Simulation summary

## FeNi2O4 [Fd-3m]
DFT (PBE) results
remark: doubtful
electronic density of states near the Fermi level (within about 0.4 eV): 0.757 states/eV per atom

## Ba2RuNbO6 [P4/mmm], +3% biaxial strain in the (110) plane
DFT (PBEsol) results
net magnetization: 0.11 μB/atom

## HfSnO4 [Pmmn]
DFT (PBEsol) results
calculated direct band gap: 1.926 eV

## Li8SnO6 [R-3]
PET-MAD-S 1.6+D3(BJ) (machine-learned potential) results
volume per atom: 8.5 Å3/atom
experiment: volume = 8.77 Å³/atom (diffraction)

## Ba2Hf2P3Br3 [P-6m2]
DFT (PBEsol) results
lattice parameter along the a axis: 6.921 Å
c lattice constant: 6.351 Å
calculated density: 6.078 g/cc
mean distance to the closest neighbouring atom: 2.790 Å

## HfSn3O8 [P-4m2]
DFT (PBE) results
calculated band-gap energy: 1.39 eV

## In4Ga3AlN8 [Pm]
AM05 results
E_form: -0.41 eV per atom

## CaAl2HfO6 [Pmma], Pmma order with 67% unlike pairs
DFT (PBEsol) results
E_form: -3.23 eV per atom